DFT results

Q: What does DFT (PBEsol) give for orthorhombic ordered Si0.5Ge0.5O2 (space group Cmmm, No. 65)?
A: The calculated density is 5.239 g/cc, the mean nearest-neighbor separation is 1.815 Å, the lattice constant a is 6.084 Å, the unit cell dimension b is 6.140 Å, the lattice parameter c is 2.795 Å and the average nearest-neighbor distance at the 6-coordinate Si site is 1.805 Å.

Q: What does DFT (PBEsol) give for orthorhombic SnGeSi4 (space group C222, No. 21)?
A: The calculated density is 3.723 g/cc, the mean nearest-neighbor separation is 2.417 Å, the lattice constant a is 5.648 Å, the unit cell dimension b is 16.95 Å and the lattice parameter c is 5.659 Å.

Q: What does DFT (PBEsol) give for osbornite (TiN) (biaxial ε∥ = -1.5%, (001) plane)?
A: The calculated density is 5.660 g/cc, the mean nearest-neighbor separation is 2.071 Å, the minimum first-shell coordination distance d_min of Ti is 2.071 Å, the maximum first-shell bond length around titanium is 2.117 Å and the strain component in the direction normal to (001) is 0.680 %.
Measurements on unstrained TiN (Fm-3m) find a density of 5.43 g/cm³ (theoretical density).

Q: What does DFT (PBE) give for hexagonal CoRh (space group P-6m2, No. 187)?
A: The calculated density is 10.47 g/cc, the mean nearest-neighbor separation is 2.600 Å, the lattice constant a is 2.658 Å, the lattice parameter c is 4.197 Å and the average nearest-neighbor distance at the 12-coordinate Rh site is 2.629 Å.

Q: What does DFT (PBE) give for antifluorite K2PtCl6?
A: The calculated density is 3.219 g/cc, the mean nearest-neighbor separation is 2.611 Å, the lattice constant a is 10.01 Å and the average Cl-site bond length (first coordination sphere) is 2.345 Å.
In the lab, K2PtCl6 (Fm-3m) shows a density of 3.5 g/cm³ (cubic, 298 K) and a = 9.686 Å (120 K, diffraction).

Task: estimate the DFT (PBEsol) result for hexagonal MoPt (space group P-6m2, No. 187).
Answer: calculated density 16.12 g/cc, mean nearest-neighbor separation 2.756 Å, lattice constant a 2.779 Å, lattice parameter c 4.483 Å and average nearest-neighbor distance at the 12-coordinate Pt site 2.768 Å
As measured, MoPt (phase not stated) has a density of 15.7 g/cm³ (approximate).

Task: estimate the r2SCAN meta-GGA result for monoclinic InGa3Al2As6 (space group Cm, No. 8).
Answer: calculated density 4.832 g/cc, mean nearest-neighbor separation 2.464 Å, lattice constant a 21.05 Å, unit cell dimension b 4.049 Å, lattice parameter c 6.672 Å and lattice angle β of the conventional cell 90.04 °

Task: estimate the DFT (PBEsol) result for monoclinic Sc2GeSiO7 (space group C2/m, No. 12) (ordered, space group C2/m, 0% unlike pairs).
Answer: calculated density 3.820 g/cc, mean nearest-neighbor separation 1.758 Å, lattice constant a 10.38 Å, unit cell dimension b 8.601 Å, lattice parameter c 6.519 Å and lattice angle β of the conventional cell 115.3 °

Task: estimate the DFT (PBEsol) result for half-Heusler ScPdSb (biaxial ε∥ = +1.5%, (110) plane).
Answer: calculated density 7.156 g/cc, mean nearest-neighbor separation 2.724 Å, minimum first-shell coordination distance d_min of Sc 2.722 Å, maximum first-shell bond length around scandium 2.760 Å and strain component in the direction normal to (110) -1.212 %

Task: estimate the DFT (PBEsol) result for tetragonal BaN2 (space group I4/mmm, No. 139).
Answer: calculated density 5.160 g/cc, mean nearest-neighbor separation 1.709 Å, lattice constant a 4.032 Å, lattice parameter c 6.546 Å and average nearest-neighbor distance at the 10-coordinate Ba site 2.865 Å

Task: estimate the DFT (PBE) result for GeHf3O8 (space group P2/m).
Answer: calculated density 8.494 g/cc, mean nearest-neighbor separation 2.010 Å, lattice constant a 6.331 Å, unit cell dimension b 6.737 Å, lattice parameter c 7.451 Å and lattice angle β of the conventional cell 115.1 °

Q: What does DFT (PBE) give for cubic ordered Sn0.75Si0.25C (space group P-43m, No. 215) (biaxial ε∥ = -2.4%, (001) plane)?
A: The calculated density is 6.275 g/cc, the mean nearest-neighbor separation is 2.015 Å, the minimum first-shell coordination distance d_min of Si is 1.922 Å, the maximum first-shell bond length around silicon is 1.922 Å and the strain component in the direction normal to (001) is 1.969 %.

Task: estimate the DFT (PBEsol) result for cubic CdPbO3 (space group Pm-3m, No. 221).
Answer: calculated density 8.370 g/cc, mean nearest-neighbor separation 2.262 Å, lattice constant a 4.178 Å and average nearest-neighbor distance at the 12-coordinate Cd site 2.954 Å

Q: What does DFT-LDA give for tetragonal Ba2ZrPbO6 (space group P4/mmm, No. 123)?
A: The calculated density is 7.607 g/cc, the mean nearest-neighbor separation is 2.241 Å, the lattice constant a is 5.900 Å, the lattice parameter c is 4.195 Å and the average nearest-neighbor distance at the 6-coordinate Pb site is 2.118 Å.

Q: What does rVV10 give for trigonal Co2CCl2 (space group P-3m1, No. 164)?
A: The calculated density is 4.785 g/cc, the mean nearest-neighbor separation is 2.194 Å, the lattice constant a is 3.150 Å, the lattice parameter c is 8.109 Å and the average nearest-neighbor distance at the 3-coordinate Co site is 2.022 Å.

Q: What does DFT (PBE) give for hexagonal Cd3B2Sn3C2 (space group P-6m2, No. 187)?
A: The calculated density is 6.684 g/cc, the mean nearest-neighbor separation is 2.340 Å, the lattice constant a is 3.871 Å and the average Sn-site bond length (first coordination sphere) is 2.339 Å.